Computed values

We ran r2SCAN on antimony substituting for germanium (Sb_Ge) (site 1 of 2) in MgZnGe3O8 [Cm, No. 8] (8.33% Sb) and found that its lattice parameter a is 9.918 Å, its cell length b is 5.706 Å, its lattice constant c is 4.989 Å, its average distance from the impurity site to the 6 nearest atoms is 2.076 Å and its change in average atomic volume is 2.404 %.
We ran r²SCAN+D3(BJ) on TaS5 [P21/m, No. 11] and found that its lattice parameter a is 3.460 Å, its cell length b is 11.82 Å, its lattice constant c is 6.482 Å, its crystal density is 4.434 g/cm3, its average nearest-neighbor distance ⟨dNN⟩ is 2.161 Å and its conventional-cell β is 105.4 deg.
When barium substituting for yttrium (Ba_Y) in YGaAl6N8 [P-42m, No. 111] (1 in 4) is calculated with r2SCAN, the lattice parameter a is 4.514 Å, the lattice constant c is 9.036 Å, the average distance from the impurity site to the 4 nearest atoms is 2.381 Å and the change in average atomic volume is 1.092 %.
We ran r2SCAN on selenium substituting for bromine (Se_Br) in anti-K2NiF4-type K4OBr2 (1 in 10) and found that its lattice parameter a is 5.109 Å, its lattice constant c is 16.57 Å, its average distance from the impurity site to the 9 nearest atoms is 3.369 Å and its change in average atomic volume is -0.959 %.
In experiments on ZnGeP2 (I-42d), a = 5.465 Å. We ran HSE06 on chalcopyrite ZnGeP2 and found that its lattice parameter a is 5.474 Å and its lattice constant c is 10.74 Å.
When W3S4Se2 [Amm2, No. 38] is calculated with rev-vdW-DF2, the lattice parameter a is 19.53 Å, the cell length b is 3.212 Å, the lattice constant c is 5.561 Å, the crystal density is 7.975 g/cm3, the average nearest-neighbor distance ⟨dNN⟩ is 2.460 Å and the average distance from Se to its 3 nearest neighbors is 2.530 Å.
We ran r2SCAN on titanium substituting for vanadium (Ti_V) in trirutile Ta2VO6 (1 in 4) (remark: not the ground state) and found that its lattice parameter a is 4.776 Å, its lattice constant c is 9.112 Å, its average distance from the impurity site to the 6 nearest atoms is 2.090 Å and its change in average atomic volume is 0.167 %.
When tellurium substituting for antimony (Te_Sb) (site 4 of 4) in CdIn4Sb4S [Cm, No. 8] (1 in 12) is calculated with r2SCAN, the lattice parameter a is 7.992 Å, the cell length b is 4.611 Å, the average distance from the impurity site to the 4 nearest atoms is 2.926 Å and the change in average atomic volume is 0.918 %.
When Ga7N4P3 [R3m, No. 160] is calculated with r2SCAN, the lattice parameter a is 3.469 Å and the lattice constant c is 60.02 Å.
We ran r2SCAN on Ge substituting for Si in SrZnSi [P63/mmc] (1 in 8) and found that its lattice parameter a is 4.282 Å, its lattice constant c is 9.032 Å, its average distance from the impurity site to the 3 nearest atoms is 2.506 Å and its change in average atomic volume is 0.307 %.
Measurements on Cu2GeTe3 (phase not stated) find a density of 5.92 g/cm³. When Cu2GeTe3 [Cm, No. 8] is calculated with r2SCAN, the lattice parameter a is 7.316 Å, the cell length b is 12.65 Å, the lattice constant c is 4.295 Å, the crystal density is 6.013 g/cm3, the average nearest-neighbor distance ⟨dNN⟩ is 2.565 Å and the average distance from Ge to its 4 nearest neighbors is 2.664 Å.
We ran r2SCAN on scandium substituting for nickel (Sc_Ni) (14-fold site) in Ti3Ni4 [R-3, No. 148] (1 in 16) and found that its lattice parameter a is 11.21 Å, its lattice constant c is 5.134 Å, its average distance from the impurity site to the 14 nearest atoms is 2.795 Å and its change in average atomic volume is 3.586 %.
When TaNb2Ge2 [P4/mbm, No. 127] is calculated with r2SCAN, the lattice parameter a is 6.835 Å and the lattice constant c is 3.558 Å.
When nickel substituting for cobalt (Ni_Co) (site 6 of 7) in RhCo [P3m1, No. 156] (4.76% Ni) is calculated with r2SCAN, the lattice parameter a is 2.632 Å, the lattice constant c is 29.13 Å, the average distance from the impurity site to the 12 nearest atoms is 2.547 Å and the change in average atomic volume is -0.002 %.
We ran r2SCAN on ScPd7Ga2 [I4/mmm] and found that its lattice parameter a is 4.046 Å, its lattice constant c is 19.62 Å, its crystal density is 9.613 g/cm3, its average nearest-neighbor distance ⟨dNN⟩ is 2.566 Å and its smallest interatomic separation is 2.505 Å.
When chromium substituting for iron (Cr_Fe) in a sheet of Fe2Ga2S5 (1 in 8) is calculated with r2SCAN (remark: not the ground state), the lattice parameter a is 3.560 Å, the distance between the outermost atomic planes is 11.43 Å, the average distance from the impurity site to the 7 nearest atoms is 2.473 Å and the per-atom area change ΔA/A0 is 2.339 %.
When bismuth substituting for tungsten (Bi_W) in NbWTe4 [P-3m1, No. 164] (1 in 6) is calculated with r²SCAN+rVV10, the lattice parameter a is 3.687 Å, the lattice constant c is 27.97 Å, the average distance from the impurity site to the 6 nearest atoms is 3.033 Å and the change in average atomic volume is 3.496 %.
We ran r2SCAN on MnFe4Pt2Ni3 [P4mm, No. 99] and found that its lattice parameter a is 2.690 Å and its lattice constant c is 17.39 Å.
As measured, CsMnCl3 (Pm-3m) has a = 5.111 Å (CsMnCl3 III (cubic perovskite), high-pressure form). When cubic perovskite CsMnCl3 is calculated with PBEsol, the lattice parameter a is 5.006 Å.
When cobalt substituting for copper (Co_Cu) (site 6 of 6) in Cu11Sb3 [Pm, No. 6] (1 in 22) is calculated with r2SCAN, the lattice parameter a is 4.816 Å, the cell length b is 4.250 Å, the lattice constant c is 9.864 Å, the average distance from the impurity site to the 12 nearest atoms is 2.671 Å and the change in average atomic volume is -0.062 %.
When Ag2HgSiSeTe3 [Cm, No. 8] is calculated with HSE06, the lattice parameter a is 8.812 Å, the cell length b is 8.778 Å, the lattice constant c is 7.596 Å, the crystal density is 6.227 g/cm3, the average nearest-neighbor distance ⟨dNN⟩ is 2.532 Å and the average distance from Hg to its 4 nearest neighbors is 2.871 Å.
We ran r2SCAN on aluminum substituting for iron (Al_Fe) in MnFeSi [P-62m, No. 189] (11.1% Al) and found that its lattice parameter a is 6.399 Å, its lattice constant c is 3.101 Å, its average distance from the impurity site to the 4 nearest atoms is 2.484 Å and its change in average atomic volume is 0.878 %.
When Bi substituting for Mn in Heusler Co2MnGa [Fm-3m] (1 in 8) is calculated with r2SCAN, the lattice parameter a is 5.755 Å, the average distance from the impurity site to the 8 nearest atoms is 2.541 Å and the change in average atomic volume is 4.122 %.
As measured, Zn2NBr (Pna21) has a = 6.222, b = 7.65, c = 6.094 Å (293 K, X-ray diffraction, on the paper's own axes). When Zn2NBr [Pna21, No. 33] is calculated with r2SCAN, the lattice parameter a is 6.208 Å, the cell length b is 7.636 Å and the lattice constant c is 6.086 Å.
We ran r2SCAN on HfTiO4 [P-421m, No. 113] and found that its lattice parameter a is 4.710 Å and its lattice constant c is 6.175 Å.
We ran r2SCAN on Ge substituting for P (site 3 of 3) in In2Al4P3As3 [P3m1] (1 in 12) and found that its lattice parameter a is 4.029 Å, its lattice constant c is 20.06 Å, its average distance from the impurity site to the 4 nearest atoms is 2.489 Å and its change in average atomic volume is 0.480 %.
When KCdCO3F (P-6c2) is measured, a = 5.135, c = 8.846 Å. When KCdCO3F [P-6c2, No. 188] is calculated with r2SCAN, the lattice parameter a is 5.124 Å and the lattice constant c is 8.900 Å.
Experiment gives Pt3Si (C2/m) a = 7.724, b = 7.767, c = 5.39 Å (on the paper's own axes) and a density of 17.56 g/cm³ (α, low-temperature, GePt3 type). When monoclinic Pt3Si is calculated with r2SCAN, the lattice parameter a is 7.691 Å, the cell length b is 7.868 Å, the lattice constant c is 5.393 Å, the crystal density is 17.06 g/cm3, the average nearest-neighbor distance ⟨dNN⟩ is 2.386 Å and the average distance from Si to its 6 nearest neighbors is 2.428 Å.
When Mn substituting for Ta in Ta2O5 [Pmmn] (12.5% Mn) is calculated with HSE06, the lattice parameter a is 3.809 Å, the cell length b is 12.81 Å, the lattice constant c is 3.866 Å, the average distance from the impurity site to the 6 nearest atoms is 1.884 Å and the change in average atomic volume is -2.125 %.
We ran r2SCAN on an atomically thin sheet of Zr3Se4Te2 and found that its lattice parameter a is 3.887 Å, its cell length b is 20.14 Å and its distance between the outermost atomic planes is 3.751 Å.
We ran r2SCAN on As substituting for Si (5-fold site) in Ca2Zn4GeSi3 [C222] (1 in 9) and found that its lattice parameter a is 5.965 Å, its cell length b is 5.947 Å, its lattice constant c is 10.41 Å, its average distance from the impurity site to the 5 nearest atoms is 2.610 Å and its change in average atomic volume is 1.096 %.
We ran r2SCAN on hafnium substituting for tin (Hf_Sn) in chalcopyrite ZnSnAs2 (1 in 8) and found that its lattice parameter a is 5.869 Å, its lattice constant c is 11.74 Å, its average distance from the impurity site to the 4 nearest atoms is 2.588 Å and its change in average atomic volume is -0.052 %.